We ran PBE+D3(BJ) on HfSnS2Se2 (space group P3m1) (-3% biaxial strain in the (0001) plane) and found that its lattice constant a is 3.591 Å, its lattice constant c is 12.18 Å, its density is 6.339 g/cm³, its mean distance to the nearest neighbour is 2.581 Å, its shortest distance from Se to its first shell of neighbours is 2.659 Å and its longest distance from Se to its first shell of neighbours is 2.661 Å.

We ran PBEsol on TiSiO₄ (space group I4̄, No. 82) and found that its lowest optical phonon at the zone centre (negative if imaginary) is 20.27 cm⁻¹, its mean electronic relative permittivity is 2.598, its long-wavelength refractive index (mean over directions) is 1.612 and its birefringence (extraordinary less ordinary index) is 0.000.

When C15 HfNi₂ is calculated with PET-MAD-S 1.6 (machine-learned potential), the volume is 13 Å³/atom. Experimentally, it has a volume of 13.72 Å³/atom (diffraction).

When the tantalum niobium vanadium oxide TaNbV₂O₁₀ (space group P4, No. 75) (+1.6% uniaxial strain along [001]) is calculated with PBEsol, the energy relative to the unstrained cell is 0.946 meV/atom and the uniaxial stress, positive in tension is 1.634 GPa.

When RuW7 (space group Im-3m) (+1.6% uniaxial strain along [111], other dimensions held) is calculated with PBE, the density of states within about 0.2 eV of the Fermi level is 0.692 states/eV per atom.

When WSSe (space group P3̄m1, No. 164) (+1.5% uniaxial strain along [11-20], other dimensions held) is calculated with PBE+D3(BJ), the lowest optical phonon at the zone centre (negative if imaginary) is 26.53 cm⁻¹, the mean electronic relative permittivity is 12.39 and the long-wavelength refractive index (mean over directions) is 3.521.

When GaBSb₂ (space group R3m, No. 160) is calculated with PBE, the theoretical band gap is 0.0 eV.

We ran PET-OMAD-S (machine-learned potential) on Sr6CN2S (space group P4/mmm) (remark: without LO-TO splitting) and found that its highest zone-center phonon frequency is 487 cm-1.

When a 2D form of platinum telluride PtTe₂ is calculated with rSCAN, the electron affinity is 4.1 eV.

When cubic LaAlO3 (space group Pm-3m) is calculated with r2SCAN+rVV10 (remark: doubtful), the hole mass (harmonic mean over directions) is 0.901 m_e.

We ran AM05 on Sr2FeNiO6 (space group P4/mmm) and found that its density of states within about 0.2 eV of the Fermi level is 0.603 states/eV per atom and its largest spin moment on one atom is 2.593 μB.

We ran MACE-MPA-0 (machine-learned potential) on the yttrium tantalum niobium oxide Y₂TaNbO₈ (space group C2, No. 5) (-2.25% biaxial strain in the (100) plane) and found that its energy relative to the unstrained cell is 11.16 meV/atom and its mean in-plane stress, positive in tension is -6.566 GPa.